## GeO2 (Ima2), -2% uniaxial strain along [100]
DFT (PBEsol) results
theoretical energy band gap: 3.63 eV
lab value: unstrained GeO2 (rutile, P42/mnm): band gap = 4.68 eV (10 K, optical absorption)

## ZrPt2Se4Te2 (P-3m1)
HISS results
theoretical energy band gap: 0.00 eV

## monoclinic InVO4 (C2/m, No. 12)
hybrid DFT (HSE06) results
theoretical energy band gap: 4.67 eV

## Ba1 I1 Se6 Tl1 (P-6m2, No. 187)
HISS+SOC results
theoretical energy band gap: 0.00 eV

## F1 H1 Li2 (C2/m, No. 12)
HSEsol results
theoretical energy band gap: 6.13 eV

## hafnium indium sulfide (Hf2InS) (R3m, No. 160)
DFT (PBEsol) results
theoretical energy band gap: 0.00 eV

## In5 P1 Sb4 (R3m, No. 160)
hybrid DFT (HSE06) results
theoretical energy band gap: 0.00 eV

## Cs2 Mg1 Si1 Te4 (I-42m, No. 121)
evGW@r2SCAN results
theoretical energy band gap: 3.32 eV